Computed values

| crystal | symmetry | case | theory | result | measured |
|---|---|---|---|---|---|
| hexagonal close-packed Ti | - | biaxial ε∥ = +1.5%, (10-10) plane | optB86b-vdW | density of states within about 0.2 eV of the Fermi level 1.190 states/eV per atom; mean Fermi velocity 2.619 10⁵ m/s; Drude plasma energy (mean over directions) 3.793 eV; resistivity times mean free path, ρλ (mean over directions) 11.60 10⁻¹⁶ Ω m²; energy relative to the unstrained cell 4.292 meV/atom; mean in-plane stress, positive in tension 2.714 GPa | unstrained Ti (P63/mmc): plasma energy = 2.52 eV (Drude fit by eye to infrared optical constants) |
| CaHfBi2 | C2/m | - | DFT-r2SCAN | volume 29.8 Å³/atom | - |
| zincblende HgS | - | biaxial ε∥ = +1%, (001) plane | Stillinger-Weber (force field) | volume 25.3 Å³/atom | unstrained HgS (F-43m): volume = 25.05 Å³/atom (diffraction) |
| ZrRuNiSi2 | I-4m2, tetragonal | - | DFT-r2SCAN | formation energy -0.83 eV/atom | - |
| Sn2CSi | C2 | - | MS0 | volume 20.1 Å³/atom | - |
| V6CN2 | P-31m, trigonal | - | DFT-r2SCAN | volume 10.5 Å³/atom | - |
| Hf2PtH2 | I4/mmm, tetragonal | - | DFT-HSE06 | lowest optical phonon at the zone centre (negative if imaginary) 103.4 cm⁻¹ | - |
| Ca4AsSeSCl | I-4m2 | - | DSH | calculated band gap 2.82 eV | - |
| beta-BaZrF6 | - | biaxial ε∥ = +3%, (001) plane | DFT-HSE06 | calculated smallest direct gap 8.638 eV; energy relative to the unstrained cell 9.915 meV/atom; mean in-plane stress, positive in tension 3.488 GPa | - |
| ordered In0.5Ga0.5MoO4 | P-3m1, trigonal | - | DFT (LDA) | mean electron effective mass 2.20 m_e | - |
| rocksalt CsF | Fm-3m, cubic | (001)-plane biaxial strain: +2.25%, cell clamped out of plane | vdW-DF2 | calculated smallest direct gap 5.129 eV | - |
| TiAs2O6Cl2 | P-3, trigonal | - | rVV10 | calculated band gap 2.86 eV | - |
| RbTlI2O6 | Pm, monoclinic | - | HSE12s | calculated band gap 4.23 eV | - |
| LuSc2AlO6 | R3, rhombohedral | - | MACE-MPA-0 (machine-learned potential) | elastic Debye temperature 575.4 K | - |
| Ga2SeTe2 | Imm2 | at 4 GPa | DFT-PBEsol | volume 26.0 Å³/atom | - |
| TaV3Si2C2 | P3m1, trigonal | in the TaV3Ga2C2 lattice | DFT-PBEsol | resistivity from phonons at 300 K (in the basal plane) 21.76 μΩ cm; resistivity from phonons at 300 K (along c) 75.06 μΩ cm; electron-phonon coupling constant λ 0.524; electrons' mean free path at 300 K 4.088 nm | - |